Computed values

LDA run on Sc8AlInN10 (P2/m) finished: volume = 10.8 A^3/atom
GGA-PBEsol run on VZrP (Pnma) finished: volume = 14.9 A^3/atom; vs lab value: volume = 15.39 Å³/atom (diffraction)
GGA-PBE run on tetragonal yttrium oxychloride finished: volume = 17.2 A^3/atom; vs lab value: volume = 16.75 Å³/atom (diffraction)
LDA run on MoW2Si6 (C222) finished: volume = 13.2 A^3/atom